First-principles data

With r²SCAN, we obtain for TiNb3B4(001) (#25) (Ti termination above B) a work function Φ of 3.5 eV.
With r²SCAN, we obtain for CaIrSi3(001) (#107) (Ca termination above Si) a work function Φ of 2.5 eV.
With r²SCAN, we obtain for LiYCu2P2(0001) (#164) (half a layer of Li termination above Cu) a work function Φ of 2.8 eV.
Calculations on Ti4CrSi3(100) (#140) (Ti termination above Si) with r²SCAN yield a work function Φ of 4.1 eV.
Calculations on Ta3W(110) (#63) (TaW termination above 2 Ta) with r²SCAN yield a work function Φ of 4.1 eV.
With r2SCAN+rVV10, we obtain for BaLa5Te8(101) (#82) (La termination above Te and Ba) a work function Φ of 2.4 eV.
With r²SCAN, we obtain for the (111) surface of B2 CoGa (Pm-3m) (ending in Co over Ga) a work function Φ of 4.2 eV.
With r²SCAN, we obtain for epsilon-NiIn(10-11) (#191) (In termination above NiIn) a work function Φ of 4.1 eV.
With r²SCAN, we obtain for Ni2Co3O8(001) (#12) (2 O termination above Ni) a work function Φ of 6.0 eV.
With r²SCAN, we obtain for Y2Pt2In(100) (#127) (In termination above Pt) a work function Φ of 4.1 eV.
Calculations on Heusler Cu2TiIn(111) (Cu termination above Ti) with r²SCAN yield a work function Φ of 4.7 eV.
Calculations on the (101) surface of Ag3Sn (I4/mmm) (ending in half a plane of Ag over Ag and Sn) with r²SCAN yield a work function Φ of 4.3 eV.
With r²SCAN, we obtain for Y3SiS2(011) (#71) (half a layer of Y termination above S, Y and Si) a work function Φ of 1.9 eV.
With r²SCAN, we obtain for Fe3Pd4(100) (#12) (Fe termination above Pd) a work function Φ of 4.3 eV.
With r²SCAN, we obtain for Mg2PtSi(10-10) (#194) (half a layer of Si termination above Mg2Pt) a work function Φ of 4.2 eV.
Calculations on SrAl4(112) (#139) (Al termination above SrAl2) with r²SCAN yield a work function Φ of 3.8 eV. Measurements on SrAl4 (body-centred tetragonal, I4/mmm) find a work function of 3.05 eV (film, (001) face, UPS secondary electron cutoff).
Calculations on TiMo2Se4S2(0001) (#156) (Se termination above Mo, Se, Se, Mo, Se and S) with r2SCAN+rVV10 yield a work function Φ of 5.2 eV.
Calculations on La2Pd4P3(001) (#119) (P termination above La) with r²SCAN yield a work function Φ of 4.5 eV.
Calculations on MgAu2Ga(0001) (#194) (half a layer of Mg termination above Au) with r²SCAN yield a work function Φ of 3.6 eV.
With r²SCAN, we obtain for the (100) surface of Nb6MnRh (Pm-3) (ending in Nb over Nb2Rh) a work function Φ of 3.8 eV.
Calculations on HoRuSi(100) (#62) (Ho termination above Ru) with r²SCAN yield a work function Φ of 2.7 eV.
Calculations on the (111) surface of TiTa3N4 (Pm-3m) (ending in 4 N over TiTa3) with r²SCAN yield a work function Φ of 5.4 eV.
Calculations on GdTi6Sn4(10-11) (#166) (half a layer of Gd termination above TiSn) with r²SCAN yield a work function Φ of 3.6 eV.
With r²SCAN, we obtain for SmMn2Si2(101) (#139) (Mn termination above Si) a work function Φ of 4.1 eV.